{"compound": "Cd1 Cl2 H2 O2 Zn1", "space_group": "P3m1, trigonal", "method": "MACE-MPA-0+D3(BJ) (machine-learned potential)", "remark": "without LO-TO splitting", "ω_max(Γ) [1/cm]": 3587}
{"compound": "fluorite-type CoSi₂", "system": "+2.25% shear strain between [110] and [001]", "method": "HSE06", "remark": "without LO-TO splitting", "ω_max(Γ) [1/cm]": 356}
{"compound": "Fe2 Pt1", "space_group": "Fm3̄m, cubic", "method": "HSE06", "remark": "without LO-TO splitting", "ω_max(Γ) [1/cm]": 197}
{"compound": "Cu1 Ge1 Ti2", "space_group": "P4/mmm, tetragonal", "method": "N12", "remark": "without LO-TO splitting", "ω_max(Γ) [1/cm]": 324}
{"compound": "As3 Ga2 In4 Sb3", "space_group": "P3m1, trigonal", "method": "r2SCAN", "remark": "without LO-TO splitting", "ω_max(Γ) [1/cm]": 247}
{"compound": "Ca2 O7 Sn2 Sr1", "space_group": "I4/mmm, tetragonal", "method": "MACE-MPA-0 (machine-learned potential)", "remark": "without LO-TO splitting", "ω_max(Γ) [1/cm]": 696}
{"compound": "C2 Mo1 Ta1", "space_group": "P6̄, hexagonal", "method": "PET-MAD-S 1.6 (machine-learned potential)", "remark": "without LO-TO splitting", "ω_max(Γ) [1/cm]": 804}
{"compound": "Mg3 Pb4 S7", "space_group": "R3̄m, rhombohedral", "method": "r2SCAN", "remark": "without LO-TO splitting", "ω_max(Γ) [1/cm]": 332}
{"compound": "Br1 F2 Rb1", "space_group": "R3̄m, rhombohedral", "system": "-2.25% biaxial strain in the (0001) plane, other dimensions held", "method": "PBEsol", "remark": "without LO-TO splitting", "ω_max(Γ) [1/cm]": 464}
{"compound": "Sc1 Si2", "space_group": "Cmcm, orthorhombic", "method": "PET-OMat-S (machine-learned potential)", "remark": "without LO-TO splitting", "ω_max(Γ) [1/cm]": 426}
{"compound": "Mg1 Sb2 Sr2", "space_group": "Cmc2₁, orthorhombic", "system": "-1.6% uniaxial strain along [001]", "method": "r2SCAN", "remark": "without LO-TO splitting", "ω_max(Γ) [1/cm]": 253}
{"compound": "TiRh7", "space_group": "Fm-3m", "system": "+3% biaxial strain in the (001) plane, other dimensions held", "method": "r2SCAN", "remark": "without LO-TO splitting", "ω_max(Γ) [1/cm]": 223}
{"compound": "K1 Na1 P1 Rb1", "space_group": "P6₃mc, hexagonal", "method": "r2SCAN", "remark": "without LO-TO splitting", "ω_max(Γ) [1/cm]": 184}
{"compound": "cubic KTaO₃", "method": "r2SCAN", "remark": "without LO-TO splitting", "ω_max(Γ) [1/cm]": 534, "observed": "highest zone-centre phonon = 543 cm⁻¹ (powder, 300 K, infrared reflectivity)"}
{"compound": "Hf1 O4 Si1", "space_group": "I4₁/amd, tetragonal", "system": "+1.5% uniaxial strain along [001], other dimensions held", "method": "SevenNet-l3i5 (machine-learned potential)", "remark": "without LO-TO splitting", "ω_max(Γ) [1/cm]": 942, "observed": "unstrained Hf1 O4 Si1 (I41/amd): highest zone-centre phonon = 1022 cm⁻¹ (powder, Raman spectroscopy)"}
{"compound": "As1 Cs5 Cu1 Sb1", "space_group": "R3m, rhombohedral", "method": "PET-MAD-S 1.6 (machine-learned potential)", "remark": "without LO-TO splitting", "ω_max(Γ) [1/cm]": 251}
{"compound": "La1 Pd1 Si1", "space_group": "P6₃/mmc, hexagonal", "method": "PBEsol", "remark": "without LO-TO splitting", "ω_max(Γ) [1/cm]": 313}
{"compound": "Al1 Nb1 O4", "space_group": "F4̄3m, cubic", "system": "on the lattice of GaNbO4", "method": "HSE06", "remark": "without LO-TO splitting", "ω_max(Γ) [1/cm]": 983}
{"compound": "Mg1 N4 Sc2 Zr1", "space_group": "I4̄2m, tetragonal", "method": "r2SCAN", "remark": "without LO-TO splitting", "ω_max(Γ) [1/cm]": 695}
{"compound": "NiAs-type BaO", "system": "-2.4% uniaxial strain along [1-100]", "method": "PBEsol+D3(BJ)+SOC", "remark": "without LO-TO splitting", "ω_max(Γ) [1/cm]": 446, "observed": "unstrained BaO (Fm-3m): highest zone-centre phonon = 146 cm⁻¹ (infrared TO mode)"}
{"compound": "Cu1 Rh5", "space_group": "P4/mmm, tetragonal", "system": "at 4 GPa", "method": "PBEsol", "remark": "without LO-TO splitting", "ω_max(Γ) [1/cm]": 266}
{"compound": "Al4 Lu1 Nb1", "space_group": "F4̄3m, cubic", "method": "r2SCAN", "remark": "without LO-TO splitting", "ω_max(Γ) [1/cm]": 500}
{"compound": "Al3 In1 P2 Sb2", "space_group": "Cm, monoclinic", "system": "-2% biaxial strain in the (001) plane", "method": "PBEsol", "remark": "without LO-TO splitting", "ω_max(Γ) [1/cm]": 441}
{"compound": "Ag2 Ba1 S2 Se2 Sn1", "space_group": "C2, monoclinic", "system": "+1% biaxial strain in the (001) plane", "method": "PBEsol", "remark": "without LO-TO splitting", "ω_max(Γ) [1/cm]": 332}
{"compound": "Co2 Fe3", "space_group": "C2/m, monoclinic", "system": "+2.4% biaxial strain in the (001) plane", "method": "r2SCAN", "remark": "without LO-TO splitting", "ω_max(Γ) [1/cm]": 273}
{"compound": "Hf2 O6 Pb1 Sr1", "space_group": "Imm2, orthorhombic", "method": "r2SCAN", "remark": "without LO-TO splitting", "ω_max(Γ) [1/cm]": 811}
{"compound": "Cl2 F1 O1 P1", "space_group": "P2₁/c, monoclinic", "system": "at 2 GPa", "method": "rVV10", "remark": "without LO-TO splitting", "ω_max(Γ) [1/cm]": 1257}
{"compound": "Al1 B1 N4 Sc2", "space_group": "P3m1, trigonal", "method": "PBEsol", "remark": "without LO-TO splitting", "ω_max(Γ) [1/cm]": 1099}
{"compound": "Cd2 O5 Zn3", "space_group": "Cm, monoclinic", "method": "PET-MAD-S 1.6 (machine-learned potential)", "remark": "without LO-TO splitting", "ω_max(Γ) [1/cm]": 552}
{"compound": "Mg2 S3 Se1 Zn2", "space_group": "Pm, monoclinic", "system": "-1.6% uniaxial strain along [010]", "method": "PBEsol", "remark": "without LO-TO splitting", "ω_max(Γ) [1/cm]": 351}
{"compound": "Ni8 Pd1", "space_group": "I4/mmm, tetragonal", "method": "r2SCAN", "remark": "without LO-TO splitting", "ω_max(Γ) [1/cm]": 278}
{"compound": "MoPt", "space_group": "Pmma", "system": "-2.4% biaxial strain in the (010) plane, other dimensions held", "method": "PBEsol", "remark": "without LO-TO splitting", "ω_max(Γ) [1/cm]": 256}